DFT results

Within PBEsol+DMFT, tetragonal MnCdOS (P4/nmm) (using the CdCoOS cell parameters) is found to have a largest long-lived d-shell local moment in the paramagnetic state of 4.638 Bohr magnetons and a largest unscreened (instantaneous) d-shell local moment of 4.675 Bohr magnetons.
orthorhombic Al3Zr2 (Fdd2) (ε_biax = -3% in the (001) plane, all other strains zero) was studied in DFT (LDA), where its density of states N(E) averaged over approximately EF ± 0.2 eV equals 0.558 states/eV per atom.
Within SevenNet-l3i5 (machine-learned potential), hexagonal CeTeF (P63/mmc) is found to have a lowest zone-center optical phonon frequency (negative if imaginary) of 63.86 cm⁻¹.
Within PET-OMAD-S (machine-learned potential), monoclinic GaAlK2Se4 (C2) (ordering with C2 symmetry, 33% of pairs unlike) is found to have a configurational energy relative to the ordered C2 structure containing 100% unlike pairs of -0.028 meV/atom.
Within DFT (LDA), cubic GaCoMnTi (F-43m) (remark: without LO-TO splitting) is found to have a highest optical phonon frequency at Γ of 278 cm⁻¹.
Within DFT-PBEsol, tetragonal Cu2Hf (I4/mmm) is found to have a V/N of 15 Å³ per atom.
RbAuCl4 (P21/c) was studied in DFT-r2SCAN, where its enthalpy of formation equals -1.1 eV/atom. As measured, RbAuCl4 (C2/c) has a formation enthalpy of -614 kJ/mol (isoperibol solution calorimetry).
Within MACE-MPA-0 (machine-learned potential), rhombohedral Ni2Co2IrSi10 (R3m) is found to have a V/N of 14 Å³ per atom.
Hf2TaMn3 (R-3m) was studied in DFT (LDA), where its computed band gap equals 0.0 eV.
Within DFT-PBEsol, orthorhombic TiZrPb2O6 (Pmm2) (+0.75% equibiaxial strain in (001)) is found to have an energy relative to the unstrained structure of 0.833 meV/atom and a mean in-plane stress (negative in compression) of 1.451 GPa.
Within DFT (LDA), tetragonal PdNiCo2 (P4/nmm) (using the Co2PtPd cell parameters) is found to have a computed band gap of 0.0 eV.
Within DFT-PBEsol, LaAuCuGa2 (P4/nmm) (+1% biaxial strain in the (001) plane) (remark: doubtful) is found to have an energy relative to the unstrained structure of 1.626 meV/atom.
Z phase (CrNbN) was studied in AM05, where its density of states N(E) averaged over approximately EF ± 0.2 eV equals 0.385 states/eV per atom.
inverse Heusler Mn2CoGe (F-43m) was studied in DFT (LDA), where its density of states N(E) averaged over approximately EF ± 0.2 eV equals 0.853 states/eV per atom, its average Fermi velocity equals 1.254 10⁵ m/s, its spin polarization near the Fermi level equals 92.85 % and its largest local spin magnetic moment μ_spin equals 2.459 Bohr magnetons.
monoclinic V4Zr4SiGe3 (Pm) was studied in BLYP, where its density of states N(E) averaged over approximately EF ± 0.4 eV equals 0.714 states/eV per atom.
Within DFT-PBEsol, Be4FeSn (F-43m) is found to have a Poisson's ratio (Hill) of 0.234, an isotropic aggregate VP of 6.981 km s⁻¹, a transverse sound velocity vt of the polycrystalline aggregate of 4.112 km s⁻¹ and a Debye temperature from elastic wave velocities of 632.3 K.
Within DFT-PBEsol, Rb2MgMnF6 (P4/mmm) (+0.5% biaxial strain in the (001) plane) (remark: not the ground state) is found to have a V/N of 14 Å³ per atom.
Within r²SCAN+D3(BJ), trigonal Zr2HfSSe5 (P3m1) is found to have a unit-cell edge length a of 3.752 Å, a c of 18.38 Å, a theoretical density of 5.838 g cm⁻³ and a mean nearest-neighbour distance of 2.652 Å.
Within DFT-r2SCAN, rhombohedral Sn2NiMgO6 (R3) (↑↓↑↓ spin stacking of (10-11) planes) is found to have a V/N of 11 Å³ per atom.
Within RPA@r²SCAN, hexagonal AlRu3YP (P-6m2) (remark: doubtful: it includes the strain energy of another functional's geometry) is found to have an enthalpy of formation of -0.5 eV/atom.
Within PET-OMAD-S (machine-learned potential), wurtzite InSb is found to have a V/N of 35 Å³ per atom. Measurements on InSb (F-43m) find a volume of 33.98 Å³/atom (diffraction).
Within DFT-r2SCAN, cubic Ir2Ta (Fd-3m) (using the TaCo2 cell parameters) is found to have a Poisson's ratio (Hill) of 0.331, an isotropic aggregate VP of 6.851 km s⁻¹, a transverse sound velocity vt of the polycrystalline aggregate of 3.442 km s⁻¹ and a Debye temperature from elastic wave velocities of 490.8 K.
rhombohedral ZnHg3STe3 (R3m) (+5.4% shear, axes [11-20] and [0001]) was studied in GLLB-SC (remark: doubtful: the cell may not be fully relaxed), where its computed min. direct gap equals 0.244 eV.
InGa5N5As (P3m1) was studied in r²SCAN+rVV10, where its V/N equals 14 Å³ per atom.